Simulation summary

| crystal | space group | system | method | remark | result | measured |
|---|---|---|---|---|---|---|
| CrV3O6 | R3, No. 146 | - | BLYP | - | volume 10 Å³/atom | - |
| AlSb | P4/mmm, No. 123 | - | optB88-vdW | doubtful | N(E) within ~0.2 eV of EF 0.495 states/eV per atom; Fermi velocity averaged over the Fermi surface 9.173 10⁵ m/s | - |
| rutile (TiO2) | - | - | DFT (PBEsol) | - | calculated smallest valence-to-conduction band gap at the same k-point 1.869 eV | smallest direct gap = 3.2 eV (rutile) |
| SiO2 | Fddd, No. 70 | -0.5% biaxial strain in the (001) plane | HSE06@PBE | - | calculated smallest valence-to-conduction band gap at the same k-point 7.553 eV | unstrained SiO2 (P42/mnm): optical gap = 8.75 eV (single crystal, 290 K, optical absorption threshold) |
| Mg3CdZn2O6 | Cm, No. 8 | +3% uniaxial strain along [010] | DFT-LDA | doubtful | directional harmonic mean hole mass ⟨1/mh*⟩⁻¹ 0.862 m_e | - |
| Li2InSn | Fm-3m | - | DFT-LDA | doubtful | Fermi velocity averaged over the Fermi surface 11.14 10⁵ m/s | - |
| multilayer Ti3C2 MXene | - | - | DFT (PBE) | doubtful | N(E) within ~0.2 eV of EF 0.291 states/eV per atom | - |
| Ru5Pt3 | Pmm2, No. 25 | -2% uniaxial strain along [100] | DFT (PBE) | - | calculated band gap 0.0 eV | - |
| GeBiGaSe4 | I-4m2, No. 119 | - | PET-OMat-S (machine-learned potential) | - | volume 25 Å³/atom | - |
| Ga8SnGeO16 | P-1, No. 2 | -1% biaxial strain in the (010) plane | r2SCAN meta-GGA | - | calculated smallest valence-to-conduction band gap at the same k-point 2.937 eV | - |
| Li2NbBiO6 | R-3 | +2.25% biaxial strain in the (0001) plane | DFT (PBE) | - | electron band mass 0.73 m_e | - |
| cubic perovskite SrZrO3 | - | - | LAK | - | calculated band gap 4.0 eV | - |
| Cd3ZnI8 | - | nanosheet | RPBE | - | calculated smallest valence-to-conduction band gap at the same k-point 2.457 eV | - |
| GaN | R-3m, No. 166 | - | PBE0@PBE | - | calculated smallest valence-to-conduction band gap at the same k-point 2.456 eV | GaN (hexagonal, P63mc): band gap = 3.44 eV (298 K) |
| SnSe | P63/mmc | - | DFT (PBE) | without LO-TO splitting | maximum zone-center phonon frequency (no LO-TO splitting) 142 cm⁻¹ | - |
| BN | P-6m2, No. 187 | +2.25% shear strain between [1-100] and [0001] | GFN1-xTB (tight binding) | doubtful: differences from other cells or methods may come from unequal k-meshes, smearings or other settings; without LO-TO splitting | maximum zone-center phonon frequency (no LO-TO splitting) 1255 cm⁻¹ | unstrained BN (hexagonal, P63/mmc): highest zone-centre phonon = 1370 cm⁻¹ (Lorentz oscillator parameters from literature infrared data) |
| thiogallate-type CdAl2S4 | - | at 4 GPa | DFT (PBEsol) | - | dilatation ΔV/V -7.913 % | - |
| Mg2ZrO4 | Imma, No. 74 | - | rigid-ion Morse (force field) | without LO-TO splitting | maximum zone-center phonon frequency (no LO-TO splitting) 808 cm⁻¹ | - |
| Ga-II | I-43d, No. 220 | - | DFT (PBE) | - | cell length a 6.102 Å; volumetric mass density 6.115 g/cm3; mean nearest-neighbor separation 2.854 Å; smallest first-neighbour distance of gallium 2.854 Å; longest center-to-vertex distance in the Ga coordination polyhedron 2.854 Å | Ga (Cmce): density = 5.904 g/cm³ (near STP) |
| InAuSb2 | R3m, No. 160 | - | DFT-LDA | - | calculated band gap 0.0 eV | - |
| MgBa2TeO6 | Fm-3m | - | r2SCAN meta-GGA | without LO-TO splitting | maximum zone-center phonon frequency (no LO-TO splitting) 718 cm⁻¹ | highest zone-centre phonon = 724 cm⁻¹ (powder, Raman) |
| RbAgO | P4/nmm, No. 129 | - | PBE+D3(BJ) | doubtful: it includes the strain energy of another functional's geometry | E_form -0.3 eV atom⁻¹ | - |
| NaLaHf2O6 | I-42m, No. 121 | -2% biaxial strain in the (110) plane | DFT (PBE) | - | volume 13 Å³/atom | - |
| rutile SnO2 | P42/mnm, No. 136 | at 4 GPa | DFT (PBEsol) | - | cell length a 4.733 Å; c lattice constant 3.205 Å; volumetric mass density 6.970 g/cm3; mean nearest-neighbor separation 2.048 Å; smallest first-neighbour distance of tin 2.048 Å; longest center-to-vertex distance in the Sn coordination polyhedron 2.063 Å | SnO2 (cassiterite, P42/mnm) at ambient pressure: a = 4.754 Å, density = 6.95 g/cm³ (single crystal) |
| CrB-type YSi | Cmcm | - | PET-OMat-S (machine-learned potential) | - | volume 22 Å³/atom | - |
| BaAg2ZrTe4 | Cmm2, No. 35 | - | DFT (PBE) | - | E_form -0.7 eV atom⁻¹ | - |
| MoSSe | P-3m1, No. 164 | - | PBE0@PBE | - | calculated band gap 1.7 eV | MoSSe (P3m1): optical gap = 1.78 eV (film, 1 layer, 0 K, photoluminescence of the neutral exciton) |
| ScInAl2N4 | Pm, No. 6 | +1% biaxial strain in the (100) plane | SevenNet-l3i5+D3(BJ) (machine-learned potential) | - | strain energy 2.118 meV atom⁻¹; average in-plane normal stress (+ tensile, − compressive) 2.694 GPa | - |
| VNF | Cmmm, No. 65 | - | r²SCAN+D3(BJ) | not the ground state; doubtful: it includes the strain energy of another functional's geometry | E_form -1.7 eV atom⁻¹ | - |
| MnAl | Pm-3m, No. 221 | - | DFT (PBE) | - | N(E) within ~0.2 eV of EF 0.964 states/eV per atom; Fermi velocity averaged over the Fermi surface 2.719 10⁵ m/s; electron spin polarization in an energy window around EF -66.17 %; maximum site-projected spin moment 2.149 Bohr magnetons | MnAl (τ, P4/mmm): ordered moment = 1.94 μB (for Mn) |
| KBi2 | Fd-3m, No. 227 | +3.6% biaxial strain in the (001) plane, other dimensions held | DFT (PBEsol) | doubtful | N(E) within ~0.2 eV of EF 0.620 states/eV per atom | - |
| HgCdSeTe | R3m, No. 160 | on the lattice of HgZnSeTe | DFT (PBE) | - | N(E) within ~0.2 eV of EF 0.450 states/eV per atom; Fermi velocity averaged over the Fermi surface 5.588 10⁵ m/s | - |